Experimentally, AgF (Fm-3m) has a volume of 14.89 Å³/atom (diffraction).
Task: estimate the PET-OMat-S (machine-learned potential) result for rock-salt AgF (Fm-3m).
Answer: volume per atom 15.8 Å3/atom

Experimentally, AlAsO4 (P3221) has a volume of 13.61 Å³/atom (173 K, diffraction).
Q: What does SevenNet-l3i5+D3(BJ) (machine-learned potential) give for AlAsO4 (P3_221, #154)?
A: The volume per atom is 13.7 Å3/atom.